Simulation summary

Crystal & Symmetry & System & Method & Remark & Result & observed \\
\hline
antifluorite Li2Te & Fm-3m, cubic & - & r2SCAN+D3(BJ) & - & volume 22.3 Å³/atom & volume 22.93 Å³/atom (diffraction) \\
SnNi6Hf & P4/mmm, tetragonal & - & DFT-PBEsol & without LO-TO splitting & highest zone-center phonon 252 cm-1 & - \\
ordered Ge0.6Si0.4 & R-3m, rhombohedral & +4.5% biaxial (0001) strain at constant perpendicular cell length & DFT-r2SCAN & - & energy relative to the unstrained cell 51.84 meV/atom; mean in-plane stress, positive in tension 7.652 GPa & - \\
Cu3Rh2Ba & P6/mmm, hexagonal & - & DFT-r2SCAN & doubtful & volume 16.7 Å³/atom & - \\
Zn2Au2La & I4/mmm, tetragonal & +1% [001] uniaxial strain & r2SCAN+SOC & - & density of states within about 0.2 eV of the Fermi level 0.564 states/eV per atom & - \\
Al2WTa & Pm, monoclinic & - & DFT-PBEsol & without LO-TO splitting & highest zone-center phonon 368 cm-1 & - \\
PtPdSr2As2 & Pc, monoclinic & - & DFT-r2SCAN & - & formation energy -1.13 eV/atom & - \\
ordered Mg0.5Hg0.5Te & P-4m2, tetragonal & lattice fixed to that of CdHgTe2 & DFT-HSE06 & - & calculated band gap 1.32 eV & - \\
PtTiSr & P4/nmm, tetragonal & - & WC & - & volume 24.1 Å³/atom & - \\
NbSi & Cmcm, orthorhombic & - & DFT-PBEsol & - & formation energy -0.65 eV/atom & - \\
ordered PbS0.25Se0.5Te0.25 & R3m, rhombohedral & - & GFN1-xTB (tight binding) & - & elastic constant C11 146.2 GPa; elastic constant C12 53.24 GPa; elastic constant C13 72.37 GPa; elastic constant C33 83.86 GPa; elastic constant C44 7.34 GPa & - \\
InAu2Ag & P4/mmm, tetragonal & - & PET-OMAD-S (machine-learned potential) & doubtful: it relaxed to a cell whose proportions differ from the given one's by over 8% & volume 17.9 Å³/atom & - \\